Crystal & Symmetry & lab value & Theory & V/N [Å³ per atom] \\
\hline
C$_{7}$H$_{7}$BrN$_{2}$S & P-1, #2 & volume = 11.90 Å³/atom (100 K, diffraction) & PET-OMat-S+D3(BJ) (machine-learned potential) & 11.5 \\